[r2SCAN meta-GGA] monoclinic Al2Cs2Sb2S in C2/m: density = 4.121 g/cm³, mean distance to the nearest neighbour = 2.757 Å, lattice constant a = 13.85 Å, lattice constant b = 4.381 Å, lattice constant c = 9.128 Å, β of the conventional cell = 120.0 °
[r2SCAN meta-GGA] orthorhombic ZnLaCsTe3 in Cmcm: density = 5.014 g/cm³, mean distance to the nearest neighbour = 2.977 Å, lattice constant a = 4.583 Å, lattice constant b = 17.01 Å, lattice constant c = 12.23 Å, mean distance from Zn to its 4 nearest neighbours = 2.730 Å [experimental value: density = 5.248 g/cm³ (orthorhombic, 153 K, calculated from X-ray cell), a = 4.536, b = 16.62, c = 12.085 Å (153 K, diffraction, on the paper's own axes)]
[r2SCAN meta-GGA] orthorhombic Hf4N4SO in Cmmm: density = 7.311 g/cm³, mean distance to the nearest neighbour = 2.104 Å, lattice constant a = 5.640 Å, lattice constant b = 11.69 Å, lattice constant c = 5.635 Å, mean distance from O to its 2 nearest neighbours = 2.018 Å
[HSE06 hybrid DFT] monoclinic Pb2Li2S3 in C2/m: density = 5.360 g/cm³, mean distance to the nearest neighbour = 2.495 Å, lattice constant a = 13.44 Å, lattice constant b = 4.160 Å, lattice constant c = 6.595 Å, β of the conventional cell = 118.2 °
[HSE06 hybrid DFT] trigonal FeInSrF6 in P3m1: density = 4.745 g/cm³, mean distance to the nearest neighbour = 2.096 Å, lattice constant a = 5.752 Å, lattice constant c = 4.546 Å, mean distance from the Sr site to its 12 nearest neighbours = 2.862 Å
[r2SCAN meta-GGA] orthorhombic CuAl2 in Pmmm: density = 4.564 g/cm³ [experimental value: CuAl2 (I4/mcm): density = 4.35 g/cm³]
[r2SCAN meta-GGA] cubic Rh4Zr4AsP3 in P-43m: density = 7.302 g/cm³, mean distance to the nearest neighbour = 2.584 Å, lattice constant a = 5.988 Å, mean distance from As to its 4 nearest neighbours = 2.620 Å, mean distance from P to its 4 nearest neighbours = 2.584 Å
[DFT (PBEsol)] InAlSb2 in P4/mmm: density = 6.598 g/cm³, mean distance to the nearest neighbour = 3.080 Å, lattice constant a = 3.571 Å, lattice constant c = 7.603 Å, mean distance from the Sb site to its 13 nearest neighbours = 3.296 Å
[r2SCAN meta-GGA] rhombohedral ordered CdS0.6Se0.4 in R3m: density = 5.069 g/cm³, mean distance to the nearest neighbour = 2.574 Å, lattice constant a = 4.229 Å, lattice constant c = 51.78 Å, mean distance from the Cd site to its 4 nearest neighbours = 2.591 Å
[DFT (PBEsol)] tetragonal In3PtCe in I4mm: density = 9.621 g/cm³, mean distance to the nearest neighbour = 2.779 Å, mean distance from Ce to its 12 nearest neighbours = 3.398 Å
[r2SCAN meta-GGA] BaAgInSn2 in Imm2: density = 6.897 g/cm³, mean distance to the nearest neighbour = 2.972 Å, lattice constant a = 4.882 Å, lattice constant b = 4.996 Å, lattice constant c = 11.79 Å, mean distance from the Ag site to its 5 nearest neighbours = 2.813 Å
[r2SCAN meta-GGA] monoclinic Zn4Mg2SrBaGe4 in C2/m: density = 5.335 g/cm³, mean distance to the nearest neighbour = 2.696 Å, lattice constant a = 17.64 Å, lattice constant b = 4.315 Å, lattice constant c = 7.428 Å, β of the conventional cell = 114.7 °
[r2SCAN meta-GGA] cubic PtIrGe in F-43m: density = 15.89 g/cm³, mean distance to the nearest neighbour = 2.499 Å, lattice constant a = 5.772 Å, mean distance from the Ir site to its 4 nearest neighbours = 2.499 Å
[r2SCAN meta-GGA] LiCaZn4Ga2Al2 in C222: density = 4.582 g/cm³, mean distance to the nearest neighbour = 2.618 Å, lattice constant b = 11.60 Å, mean distance from Ca to its 16 nearest neighbours = 3.279 Å, mean distance from Li to its 16 nearest neighbours = 3.286 Å
[r2SCAN meta-GGA] rhombohedral ZrSi5C6 in R3: density = 3.760 g/cm³, mean distance to the nearest neighbour = 1.901 Å, lattice constant a = 5.547 Å, lattice constant c = 15.10 Å, mean distance from the Zr site to its 4 nearest neighbours = 2.178 Å
[r2SCAN meta-GGA] hexagonal SnZnZr4C2 in P-6m2: density = 6.761 g/cm³, mean distance to the nearest neighbour = 2.493 Å, lattice constant a = 3.349 Å, lattice constant c = 14.49 Å, mean distance from the Zn site to its 6 nearest neighbours = 2.999 Å